DFT results

Task: estimate the HSE06 with spin–orbit coupling result for Ga$_{0.125}$In$_{0.875}$As/Al$_{0.6875}$In$_{0.3125}$As, pseudomorphic on InAs$_{0.5625}$P$_{0.4375}$(001).
Answer: electron barrier from the first layer into the second 0.894 eV, hole barrier from the first layer into the second 0.213 eV, calculated first layer's gap 0.351 eV and calculated second layer's gap 1.46 eV

Q: What does r2SCAN+rVV10 give for P63/mmc TaS2(0001) on P4/nmm InBi(001), fit 2?
A: The work of separation is 0.424 J/m², the shortest distance across is 2.99 Å and the contact potential is 1.66 eV.

Q: What does a dielectric-dependent hybrid with spin–orbit coupling give for β-Al$_{0.25}$In$_{0.5}$Ga$_{1.25}$O$_3$/β-In$_{0.25}$Al$_{0.75}$GaO$_3$, pseudomorphic on β-Al$_{1.25}$In$_{0.5}$Ga$_{0.25}$O$_3$($\bar{2}$01) (remark: this method failed a lab check: barrier for holes)?
A: The hole barrier from the first layer into the second is 0.260 eV.

Task: estimate the r2SCAN+rVV10 result for an orthorhombic AuSn$_4$(001)/hexagonal BN(0001) stack.
Answer: shortest distance across 3.57 Å and interface dipole 0.387 eV

Q: What does r2SCAN+rVV10 give for a bcc K(110)/cubic HfN(100) stack?
A: The work of separation is 0.427 J/m², the shortest distance across is 3.26 Å and the contact potential is 0.243 eV.

Experiment gives Y2O2(O2) (P21/c) a volume of 17.16 Å³/atom (diffraction).
Task: estimate the B3LYP result for Y$_2$O$_2$(O$_2$) [P3$_1$21, #152].
Answer: volume 13 Å³ per atom

Task: estimate the r2SCAN+rVV10 result for Fm-3m SrF2(110) on P21/m ZrS3(001), fit 2.
Answer: work of separation 0.256 J/m², shortest distance across 3.17 Å and interface dipole -0.149 eV

Q: What does r2SCAN+rVV10 give for P-3m1 PdTe2(0001) on F-43m BAs(110) (remark: this method failed a lab check: work of separation)?
A: The work of separation is 0.696 J/m².